DFT results

formula & space group & case & theory & remark & result & expt. \\
\hline
NbMoS$_{4}$ & Cm & - & r²SCAN+rVV10 & - & formation energy from the elements -1.17 eV/atom & - \\
K$_{2}$S$_{2}$O$_{4}$ClF & Pm & uniaxial [100] strain of -3%, laterally clamped & DFT (LDA) & doubtful & directional harmonic mean hole mass ⟨1/m$_{h}$*⟩⁻¹ 0.399 mₑ & - \\
defect chalcopyrite cadmium gallium selenide & - & under biaxial strain of +4.5% in the (001) plane & DFT (r2SCAN) & - & (001) out-of-plane strain -5.576 % & - \\
Sn$_{2}$PbSi & Pmm2 & under biaxial strain of +1.5% in the (001) plane & DFT (LDA) & doubtful & density of states within about 0.2 eV of the Fermi energy 0.060 states/eV per atom & - \\
fcc iron & - & - & DFT-PBE & not the ground state & volumetric mass density 8.688 g/cm3; average distance from each atom to its closest neighbor 2.471 Å; lattice parameter along the a axis 3.495 Å; Fe-site bond length averaged over the 12 nearest neighbours 2.471 Å & density = 7.65 g/cm³ (γ, fcc, high-temperature phase), a = 3.647 Å (γ, cF4, high-temperature phase) \\
Mg$_{2}$SnGeO$_{6}$ & R3 & under biaxial strain of +0.5% in the (0001) plane & DFT-PBE & - & calculated minimum direct band gap 3.031 eV & - \\
ZrP$_{2}$ (zirconium diphosphide) & Pnma & ε_[010] = +2%, uniaxial & DFT-PBE & - & maximum first-shell bond length around zirconium 2.813 Å; average strain perpendicular to the loading direction -0.426 % & - \\
TiSi$_{3}$O$_{8}$ & P$\bar{4}$m2 & ε_[001] = -1%, uniaxial & DFT (r2SCAN) & - & average strain perpendicular to the loading direction 0.426 % & - \\
Co$_{3}$NiSi$_{4}$ & R3 & keeping the Co$_{3}$PdSi$_{4}$ lattice & DFT-PBE & - & density of states within about 0.2 eV of the Fermi energy 0.421 states/eV per atom & - \\
In$_{6}$AlSb$_{7}$ & R3 & under biaxial strain of -3.6% in the (0001) plane & DFT-PBE & - & mean in-plane stress σ$_{∥}$ (positive = tensile) -3.356 GPa & - \\
SnGe4Si & Imm2 & -2% biaxial strain in the (001) plane & GFN1-xTB (tight binding) & - & strain energy E$_{s}$ 6.303 meV/atom; mean in-plane stress σ$_{∥}$ (positive = tensile) -2.049 GPa & - \\
GeTe (germanium telluride) & P6$_{3}$/mmc & - & AM05 & - & density of states at the Fermi energy 0.164 states/eV per atom; Fermi-surface average of v$_{F}$ 6.133 10⁵ m/s & - \\
Ti$_{2}$CN & Pmmm & Pmmm ordering & TPSS & doubtful: it includes the strain energy of another functional's geometry & formation energy from the elements -1.41 eV/atom & - \\
ordered Hf$_{0.25}$Ti$_{0.75}$O$_{2}$ & P$\bar{4}$m2 & - & DFT-PBE & - & cell volume per atom 12.3 A^3/atom & - \\
Ge$_{2}$Si & Fm$\bar{3}$m & - & SevenNet-l3i5 (machine-learned potential) & - & elastic modulus C$_{11}$ 63.77 GPa; elastic modulus C$_{12}$ 72.87 GPa; elastic modulus C$_{44}$ -47.59 GPa & - \\
α-cesium chloride & - & - & DFT-PBE & - & low-frequency dielectric constant 10.0 & static permittivity = 7.2 \\